{"compound": "orthorhombic MoI₂", "space_group": "Cmce", "method": "r²SCAN+U+rVV10", "magnetic moment per atom [μB/atom]": 0.00}
{"compound": "C15 TmPt₂", "measured": "volume 17.97 Å³/atom (diffraction)", "method": "r²SCAN0", "volume per atom [Å^3/atom]": 17.9}
{"compound": "orthorhombic LaAu", "space_group": "Pnma", "method": "AM05", "volume per atom [Å^3/atom]": 26.6}
{"compound": "orthorhombic PbVO₃Cl", "space_group": "Pnma", "method": "rev-vdW-DF2", "volume per atom [Å^3/atom]": 15.9}